DFT results

GGA-PBE predicts that Mg₂TiO₄ (magnesium titanium oxide) [No. 91] (biaxial ε∥ = -4.5%, (001) plane) (remark: doubtful) has an orientationally averaged effective hole mass (harmonic average) of 1.792 m₀.

GGA-PBEsol gives HfZr₄O₁₀ (hafnium zirconium oxide) [No. 87] (remark: doubtful) an orientationally averaged effective hole mass (harmonic average) of 0.702 m₀.

When WS2 (single layer, P63/mmc) is measured, the hole mass is 0.39 m_e (monolayer, film, 300 K, parabolic fit of ARPES bands). GFN1-xTB (tight binding) gives WS₂ (tungsten sulfide) [No. 194] (biaxial ε∥ = +1.2%, (0001) plane) an orientationally averaged effective hole mass (harmonic average) of 0.603 m₀, a total energy per atom referenced to zero strain of 3.562 meV atom⁻¹ and a mean in-plane stress (negative in compression) of 2.731 GPa.

GLLB-SC predicts that Zn2STe [R3m] has an orientationally averaged effective hole mass (harmonic average) of 0.253 m₀.

BLYP predicts that Pb₃Cl₅Br [No. 36] (pressure: 4.5 GPa) (remark: doubtful) has an orientationally averaged effective hole mass (harmonic average) of 1.954 m₀.

r²SCAN predicts that ZrHfSiO₆ [No. 156] (remark: doubtful) has an orientationally averaged effective hole mass (harmonic average) of 1.415 m₀.

GGA-PBE gives Mg₃Zn₂O₅ (magnesium zinc oxide) [No. 166] an orientationally averaged effective hole mass (harmonic average) of 1.153 m₀.

GLLB-SC predicts that InGaSe₂ (indium gallium selenide) [No. 187] (+1.6% biaxial strain parallel to (0001), zero out-of-plane strain) has an orientationally averaged effective hole mass (harmonic average) of 0.286 m₀.

GGA-PBE gives InGa₄AlN₆ (indium gallium aluminum nitride) [No. 8] an orientationally averaged effective hole mass (harmonic average) of 0.448 m₀.

LDA predicts that CdCaS₂O₈ [No. 38] (+2.4% strain applied along the [100] axis) (remark: doubtful) has an orientationally averaged effective hole mass (harmonic average) of 3.284 m₀.

vdW-DF-C09 gives Al4SiO8 [C2/m] (at 1.5 GPa) (remark: doubtful) an orientationally averaged effective hole mass (harmonic average) of 5.115 m₀.

GGA-PBE predicts that CuLaOS [No. 129] (+1.5% biaxial strain parallel to (110), zero out-of-plane strain) has an orientationally averaged effective hole mass (harmonic average) of 0.886 m₀, a total energy per atom referenced to zero strain of 3.891 meV atom⁻¹ and a mean in-plane stress (negative in compression) of 2.542 GPa.

Experimentally, Sb2Te3 (trigonal, R-3m) has a hole mass of 0.34 m_e (density-of-states). TPSS predicts that Sb2Te3 [Pnma] (remark: doubtful) has an orientationally averaged effective hole mass (harmonic average) of 1.576 m₀.

RPBE gives Mg₃Y₂As₄ (magnesium yttrium arsenide) [No. 215] (biaxial ε∥ = +1.5%, (001) plane) an orientationally averaged effective hole mass (harmonic average) of 0.514 m₀, a total energy per atom referenced to zero strain of 3.191 meV atom⁻¹ and a mean in-plane stress (negative in compression) of 1.158 GPa.

r²SCAN predicts that In₂CdMg₂SiO₈ [No. 8] (remark: doubtful) has an orientationally averaged effective hole mass (harmonic average) of 2.364 m₀.

rev-vdW-DF2 predicts that anti-Ruddlesden-Popper Ca₄P₂O (biaxial ε∥ = +2.25%, (110) plane) has an orientationally averaged effective hole mass (harmonic average) of 0.404 m₀, a total energy per atom referenced to zero strain of 8.876 meV atom⁻¹ and a mean in-plane stress (negative in compression) of 2.808 GPa.